Simulation summary

W₃ReS₈ (P6̄m2) by WC → magnetic moment per atom 0.0 Bohr magnetons per atom
MnPb (P2₁3) by SCAN → magnetic moment per atom 1.9 Bohr magnetons per atom
TaMn (Cmmm) by rSCAN → magnetic moment per atom 0.9 Bohr magnetons per atom
CuF₂, isolated sheet by GGA-PBE → magnetic moment per atom 0.3 Bohr magnetons per atom
L12 Pt3Mn (Pm-3m) by r²SCAN → magnetic moment per atom 1.2 Bohr magnetons per atom; vs measured: saturation moment per atom 1.01 μB
FeNiP (P6̄2m) by LDA → magnetic moment per atom 0.4 Bohr magnetons per atom
NaMgNdHg (F4̄3m), under uniaxial strain of -2% in the [001] direction by GGA-PBE (remark: not the ground state) → magnetic moment per atom 1.0 Bohr magnetons per atom
ScAu2FeO4 (C2/m), +1% biaxial strain in the (001) plane, other dimensions held by r²SCAN → magnetic moment per atom 0.0 Bohr magnetons per atom
CeO (R3m), external pressure of 6 GPa by GGA-PBEsol (remark: not the ground state) → magnetic moment per atom 0.1 Bohr magnetons per atom
CrNbS₂Se₂ (P2/m) by vdW-DF2 → magnetic moment per atom 0.4 Bohr magnetons per atom
VSn₃S₄Se₄ (P3̄m1), under uniaxial strain of -1% in the [11̄00] direction by PBE+D3(BJ) → magnetic moment per atom 0.1 Bohr magnetons per atom
CrSBr (Pmmn), under uniaxial strain of -1.6% in the [001] direction by LDA (VWN) → magnetic moment per atom 1.0 Bohr magnetons per atom; vs measured: unstrained CrSBr (orthorhombic layered van der Waals, Pmmn): saturation moment per atom 0.9167 μB (single crystal, in a saturating field, magnetization)